Computed values

DFT-r2SCAN run on CuMg₂AlSe₄ (#121) finished: calculated VBM–CBM gap = 1.94 eV
DFT-r2SCAN run on Mg₂Sn₃O₈ (#186), (101̄0) face finished: surface energy = 1.46 J m⁻²
DFT-r2SCAN run on Sr₂NiTaO₆ (#87), neutral point defect V_O, under oxygen-rich conditions finished: E_f = 2.02 eV
DFT-r2SCAN run on LaB₂C (#166) finished: density = 5.52 g/cm^3, decomposition energy ΔE_d (compound minus competing phases) = 22 meV atom⁻¹, cohesive energy per atom = 6.50 eV per atom, DOS at E_F = 0.30 per eV per atom
DFT-r2SCAN run on Sc₂Zn₃Ga₃ (#47), point defect Siᵢ (remark: with one Zn atom pushed out of its site) finished: volume change on inserting one Si atom = 11.9 Å³
DD-r2SCANH with spin-orbit coupling run on β-CuGaO₂ finished: calculated VBM–CBM gap = 1.81 eV [experimental value: band gap = 1.47 eV (powder, diffuse reflectance absorption edge)]
RPBE run on 6H-Ba₃NiRu₂O₉, (101̄0) face finished: energy of hydrogen adsorption with the revised Perdew–Burke–Ernzerhof (RPBE) functional = -0.69 eV, *CH₃ adsorption energy ΔE from RPBE = 0.66 eV, difference in adsorption energy (H minus CH₃) calculated with the RPBE functional = -1.35 eV
r2SCAN+rVV10 run on NaLi6Sn2 (Pnnm) finished: K_0 = 28 GPa
HSE06, as a correction to r2SCAN run on Ba₆SrZr(BO₃)₆ (#148), (112̄0) face finished: ionisation energy calculated with HSE06 = 4.67 eV, depth of the HSE06 conduction band minimum below the vacuum level = -1.21 eV
DFT-r2SCAN run on Nb₃Mo₂Ru (#65) finished: shear elastic modulus = 92 GPa, modulus of elasticity = 244 GPa
HISS run on Sr₁₁SnV₂₄O₇₂ (#6) finished: calculated E_g (HISS) = 3.13 eV
r2SCAN with the RPA's correction run on LiPd₂Be (#225), neutral point defect V_Pd finished: RPA-corrected E_f(V_Pd) = 1.93 eV